First-principles data

We ran r2SCAN on GdGa2 (I41/amd) and found that its energy of formation is -0.73 eV/atom. Experimentally, GdGa2 (P6/mmm) has a formation enthalpy of -218.4 kJ/mol (high-temperature direct synthesis calorimetry).
When Rb2Sb2Se6Sn (P-3, no. 147) is calculated with r²SCAN+rVV10, the energy of formation is -0.72 eV/atom.
We ran r²SCAN+rVV10 on S4V (C2/c, no. 15) and found that its volume is 21.9 Å³/atom.
When BeH3K (Pnma, no. 62) is calculated with r²SCAN+rVV10, the net moment is 0.00 μB/atom.
When Ga6RuY2 (Fm-3m, no. 225) is calculated with PBE, the calculated band gap is 0.00 eV.
When C8K4N8Nb (I-4, no. 82) is calculated with r2SCAN (remark: the magnetic order is undecided), the net moment is 0.05 μB/atom.
When Ga5Os3Y4 (Amm2, no. 38) is calculated with PBE, the net moment is 0.00 μB/atom.
We ran r2SCAN on NaClO4 (F-43m) and found that its energy of formation is -0.58 eV/atom. Experimentally, NaClO4 (II) has a formation enthalpy of -92.18 kcal/mol, or -0.6662 eV/atom.
We ran r2SCAN on NaCu2Ni2Te3 (P-6m2) and found that its net moment is 0.00 μB/atom.
We ran r²SCAN+rVV10 on BaNNbO2 (P4mm, no. 99) and found that its energy of formation is -2.59 eV/atom.
When K3O3Tl (C2/m, no. 12) is calculated with r2SCAN, the energy of formation is -1.23 eV/atom.
When Cl2Cs2I2Sr (I4/mmm, no. 139) is calculated with r²SCAN+rVV10, the density is 3.73 g/cm³, the energy above competing phases is 22 meV/atom and the cohesive energy is 3.55 eV/atom.